## ordered CsAl0.5Ga0.5C2O6 (#2)
rMS-RPBEl results
remark: doubtful
conduction-band effective mass: 1.31 m₀

## ordered Hf0.5Ti1.5CN (#47)
PBEsol results
E_form: -1.45 eV atom⁻¹

## HfIrSn intermetallic (#216)
r2SCAN results
mean atomic volume: 21.1 Å³ per atom

## CoNi3 (P-6m2), +1.5% biaxial strain in the (0001) plane, other dimensions held
MEAM (force field) results
E_strain: 7.032 meV atom⁻¹
direction-averaged in-plane stress σip (positive for tension): 6.559 GPa

## NiAs-type BaO
HSE06+BSE results
median optical excitation energy: 7.115 eV

## C4OS5 (#7), at 8 GPa
rVV10 results
remark: doubtful
conduction-band effective mass: 1.55 m₀

## NaRhF6 (R-3), +1% biaxial strain in the (0001) plane
r2SCAN results
N(E) within ~0.2 eV of EF: 0.691 states/eV per atom
spin polarization around the Fermi energy: -100 %
maximum spin magnetic moment on a single atom: 1.232 Bohr magnetons
direction-averaged in-plane stress σip (positive for tension): 0.191 GPa

## Nb2Ti4Cu3 intermetallic (#164)
PBEsol results
N(E) within ~0.2 eV of EF: 0.908 states/eV per atom

## FeTeCl7 (#1), at 8 GPa
rev-vdW-DF2 results
mean atomic volume: 21.3 Å³ per atom
measured: FeTeCl7 (P1) at ambient pressure: volume 29.35 Å³/atom (diffraction)

## Y2Nb3VGe4 (C222)
PET-OMat-S (machine-learned potential) results
remark: without LO-TO splitting
highest optical phonon frequency at Γ: 293 1/cm

## SbB3N4 (Cm)
r2SCAN-L results
N(E) within ~0.2 eV of EF: 0.174 states/eV per atom

## Sn6Ge5Si (#156)
r2SCAN results
N(E) within ~0.4 eV of EF: 0.152 states/eV per atom

## Ta2Mo9 intermetallic (#12), +2.25% [001]/[010] shear strain
vdW-DF3-opt2 results
N(E) within ~0.4 eV of EF: 0.539 states/eV per atom

## delafossite ScCuO2 (R-3m), +4.5% biaxial strain in the (0001) plane
PBEsol results
mean atomic volume: 13.4 Å³ per atom
measured: unstrained ScCuO2 (R-3m): volume 12.75 Å³/atom (diffraction)

## Ti2Nb2WRu3 (P4mm), P4mm order with 33% unlike pairs
HSE12s results
remark: doubtful: it includes the strain energy of another functional's geometry
relative energy taking the P4mm atomic ordering with 17% unlike-species pairs as zero: -12.96 meV atom⁻¹

## ruthenium zirconium niobium nitride RuZrNbN2 (#160), under uniaxial strain of -3% in the [0001] direction
r2SCAN results
N(E) within ~0.2 eV of EF: 0.611 states/eV per atom
E_strain: 12.79 meV atom⁻¹
uniaxial stress σ (positive in tension): -10.53 GPa

## SrSbO3 (C2/m)
PBEsol results
remark: doubtful
hole eff. mass (directional harmonic avg.): 0.838 m₀

## MnFe3Pb4 intermetallic (#146)
TM results
remark: doubtful: it includes the strain energy of another functional's geometry
E_form: 0.52 eV atom⁻¹

## C2H7ClN4O4Se (#2)
rVV10 results
Hill shear modulus: 6.53 GPa
VRH Young's modulus: 17.44 GPa
polycrystalline Poisson's ratio ν (Hill average): 0.335

## LuCo2Ni intermetallic (#123)
PET-OMat-S (machine-learned potential) results
compression modulus: 125 GPa

## CoIrF6 (P3)
PET-OMat-S (machine-learned potential) results
transverse acoustic velocity vT in polycrystalline form: 2.083 km s⁻¹
θD^el: 290.7 K

## monoclinic Cu2GeS3
r2SCAN results
length of lattice vector a: 6.420 Å
b: 11.21 Å
lattice parameter c: 6.441 Å
ρ: 4.485 g cm⁻³
⟨dNN⟩: 2.246 Å
conventional unit cell angle β: 109.0 degrees
measured: a = 5.3 Å (on the paper's own axes), density 4.36 g/cm³

## hexagonal graphite (C), +4.5% [11-20]/[0001] shear strain
vdW-DF3-opt2 results
E_strain: 0.315 meV atom⁻¹
tangential stress: 0.256 GPa

## lutetium nickel silicide LuNiSi (#109)
r2SCAN results
c33: 221.6 GPa
c44: 55.52 GPa
polycrystalline Poisson's ratio ν (Hill average): 0.302
vL (polycrystal): 4.848 km s⁻¹
transverse acoustic velocity vT in polycrystalline form: 2.583 km s⁻¹
θD^el: 333.9 K